DFT results

Task: estimate the GW (G0W0 from PBE) result for alpha-cristobalite-like CO2 [P41212] (-2.4% biaxial strain in the (001) plane).
Answer: calculated smallest direct gap 9.870 eV

Task: estimate the HSE06@PBE result for Li2S [Fm-3m] (on the lattice of Li2Se).
Answer: calculated smallest direct gap 4.608 eV

In the lab, unstrained BAs (zinc blende, F-43m) shows a smallest direct gap of 4.12 eV (300 K, spectroscopic ellipsometry).
Q: What does DFT-PBEsol give for BAs [#216] (cell parameters taken from BP)?
A: The calculated smallest direct gap is 3.503 eV.

Q: What does AM05+U give for ordered Ba0.5Ca0.5TiO3 [#123] (cell parameters taken from SrCaTi2O6)?
A: The calculated smallest direct gap is 2.762 eV.